According to GGA-PBE, Li3SO4Br (P6_3mc, No. 186) has a volume of 14 Å³/atom.
According to r²SCAN, palladium tetrafluoride (PdF4) (Fdd2, No. 43) has a volume of 12 Å³/atom. Experiment gives it a volume of 12.57 Å³/atom (diffraction).
At the r2SCAN+rVV10 level, CsHg2Br5 (I4/mcm) shows a volume of 37 Å³/atom. As measured, CsHg2Br5 (P21/m) has a volume of 35.19 Å³/atom (diffraction).
According to GGA-PBE, MnKCl4 (R-3, No. 148) has a volume of 29 Å³/atom.
According to r²SCAN, PuUO4 (P4/mmm, No. 123) has a volume of 13 Å³/atom.
At the HSE level, ZnLi2B2O5 (P1, No. 1) shows a volume of 10 Å³/atom.
According to r2SCAN+rVV10, CsRb2TaTe5 (P21) has a volume of 37 Å³/atom.
According to r²SCAN, K4CO5 (P-1, No. 2) has a volume of 18 Å³/atom.
At the r2SCAN+rVV10 level, PbNb(BF4)F6 (P1) shows a volume of 14 Å³/atom.
At the HSE level, CaB2O4 (Pbcn) shows a volume of 11 Å³/atom. Measurements on it find a volume of 10.98 Å³/atom (diffraction).
According to r²SCAN, Be2NH (R-3m, No. 166) has a volume of 7 Å³/atom.
According to r²SCAN, aluminum azide (Al(N3)3) (R-3, No. 148) has a volume of 20 Å³/atom.